vdW-DF-C09 predicts that HP1-SiS2 (under uniaxial strain of -3.6% in the [001] direction) has a volume of 21.8 Å³/atom. Experiment gives unstrained SiS2 (I-42d) a volume of 21.34 Å³/atom (diffraction).
DFT (r2SCAN) predicts that tetragonal ZnIn2PbAs4 (space group I-42m) has a volume of 27.5 Å³/atom.
rVV10 gives orthorhombic CH4N2Te (space group Pnma) a volume of 13.7 Å³/atom.
r2SCAN+rVV10 gives orthorhombic TaWRhNi5 (space group Amm2) a volume of 12.1 Å³/atom.
SevenNet-l3i5 (machine-learned potential) gives cubic Hf3Pt (space group Pm-3n) a volume of 19.6 Å³/atom.
DFT (PBEsol) predicts that tetragonal CuIn2AsSe2 (space group I-4m2) has a volume of 25.4 Å³/atom.
DFT (PBEsol) predicts that PbCdSTe (space group R3m) (at 0.5 GPa) has a volume of 26.0 Å³/atom.
BLYP predicts that rhombohedral AuMnO2 (space group R-3m) has a volume of 13.4 Å³/atom.